Mg3CdZn2Te6 [Cm], neutral Cd-on-Mg antisite (site 3 of 3), 36-atom cell by hybrid DFT (HSE06) → calculated widest band gap in the vicinity of the Fermi level 2.285 eV, calculated E_LUMO − E_HOMO 2.285 eV
rhombohedral Ge2Bi2S2Te3 [#160], P_S (next to 3 Bi), substitution level 1/8 by hybrid DFT (HSE06) (remark: doubtful: the moment doesn't fit the electron count, so bands are partly filled on this k-mesh) → calculated widest band gap in the vicinity of the Fermi level 0.663 eV, calculated E_LUMO − E_HOMO 0.000 eV, total magnetic moment per cell 0.750 Bohr magnetons, maximum local spin moment 0.127 Bohr magnetons
full-Heusler ZrFe2Si by SOGGA11-X → calculated widest band gap in the vicinity of the Fermi level 4.352 eV, calculated E_LUMO − E_HOMO 4.352 eV
rhombohedral Cd2Zn2S3Se [#160], Hg_Cd (site 1 of 4), substitution level 1/12 by r2SCAN+D3(BJ)-ATM → calculated widest band gap in the vicinity of the Fermi level 0.903 eV, calculated E_LUMO − E_HOMO 0.903 eV
Mg2CdZn5O8 [P3m1] by hybrid DFT (HSE06) → calculated widest band gap in the vicinity of the Fermi level 1.787 eV, calculated E_LUMO − E_HOMO 1.787 eV
tetragonal Sr3AsClBr2 [#123], Cl_i^{0}, supercell of 28 atoms by DFT (LDA) → calculated widest band gap in the vicinity of the Fermi level 1.916 eV, calculated E_LUMO − E_HOMO 0.000 eV
monoclinic Ca2SnTe3 [#12] by HISS → calculated widest band gap in the vicinity of the Fermi level 1.684 eV, calculated E_LUMO − E_HOMO 1.684 eV
tetragonal CsMnF4 [#85], v_F^{0} (3-fold site), supercell of 24 atoms by DFT (r2SCAN) (remark: doubtful) → calculated widest band gap in the vicinity of the Fermi level 0.785 eV
chalcopyrite MgGeAs2, Be_Mg, substitution level 1/10 by hybrid DFT (HSE06) → calculated widest band gap in the vicinity of the Fermi level 1.534 eV, calculated E_LUMO − E_HOMO 1.534 eV
monoclinic Al6AsSb5 [#8] by DD-RSH-CAM → calculated widest band gap in the vicinity of the Fermi level 1.528 eV, calculated E_LUMO − E_HOMO 1.528 eV
monoclinic Zr12Si4O31F [#8] by GW (G0W0@r2SCAN) → calculated widest band gap in the vicinity of the Fermi level 4.471 eV, calculated E_LUMO − E_HOMO 0.974 eV
NbTeBr3 [P2/c], Se substituting for Te, 1 in 8 by HSE06+D3(BJ) → calculated widest band gap in the vicinity of the Fermi level 1.519 eV, calculated E_LUMO − E_HOMO 1.519 eV
NbGaF6 [R-3] by mBEEF → calculated widest band gap in the vicinity of the Fermi level 3.349 eV, calculated E_LUMO − E_HOMO 3.349 eV
monoclinic Sr2CrNbO6 [#12] by DD-RSH-CAM (remark: not the ground state) → calculated widest band gap in the vicinity of the Fermi level 4.906 eV, calculated E_LUMO − E_HOMO 4.906 eV, maximum local spin moment 2.628 Bohr magnetons; vs experimental value: Sr2CrNbO6 (Fm-3m): band gap = 2.36 eV (diffuse reflectance)
SrCu2O2 [I41/amd], Fe substituting for Cu, 1 in 12 by hybrid DFT (HSE06) → calculated widest band gap in the vicinity of the Fermi level 1.704 eV, calculated E_LUMO − E_HOMO 1.704 eV, total magnetic moment per cell 3 Bohr magnetons, maximum local spin moment 2.833 Bohr magnetons; vs experimental value: undoped SrCu2O2 (I41/amd): band gap = 3.3 eV
zincblende MgSe, Rh_Mg, substitution level 1/27 by LC-ωPBE (remark: doubtful) → calculated widest band gap in the vicinity of the Fermi level 7.363 eV; vs experimental value: undoped MgSe (zinc blende, F-43m): band gap = 4.05 eV (300 K)
Cd6ZnS7 [F222], Hg substituting for Cd (site 1 of 3), 1 in 12 by DD-RSH-CAM → calculated widest band gap in the vicinity of the Fermi level 2.573 eV, calculated E_LUMO − E_HOMO 2.573 eV
monoclinic MoReS4 [#6], Cl_S (site 6 of 8), substitution level 1/16 by HSE06+D3(BJ) → calculated widest band gap in the vicinity of the Fermi level 0.269 eV, calculated E_LUMO − E_HOMO 0.000 eV
1T-HfSe2 [P-3m1] by sX-LDA → calculated widest band gap in the vicinity of the Fermi level 0.766 eV, calculated E_LUMO − E_HOMO 0.766 eV; vs experimental value: band gap = 1.1 eV
tetradymite-type Sb2SeTe2 [R-3m] by GW (G0W0@r2SCAN) (remark: doubtful) → calculated widest band gap in the vicinity of the Fermi level 0.210 eV, calculated E_LUMO − E_HOMO 0.210 eV; vs experimental value: band gap = 0.34 eV (296 K, optical transmission)
clausthalite (PbSe), Hf_Pb, substitution level 1/16 by hybrid DFT (HSE06) → calculated widest band gap in the vicinity of the Fermi level 1.115 eV, calculated E_LUMO − E_HOMO 0.000 eV; vs experimental value: undoped PbSe (cubic, Fm-3m): band gap = 0.27 eV (300 K)
cubic ScF3 [#221], Pb_Sc, substitution level 1/8 by DFT-PBEsol → calculated widest band gap in the vicinity of the Fermi level 3.408 eV, calculated E_LUMO − E_HOMO 0.000 eV
monoclinic Y4Sc3InN8 [#10] by hybrid DFT (HSE06) → calculated widest band gap in the vicinity of the Fermi level 1.392 eV, calculated E_LUMO − E_HOMO 1.392 eV
monoclinic TaCl4 [#12], Sb_Ta, substitution level 1/12 by HSE06+D3(BJ) → calculated widest band gap in the vicinity of the Fermi level 1.814 eV, calculated E_LUMO − E_HOMO 1.814 eV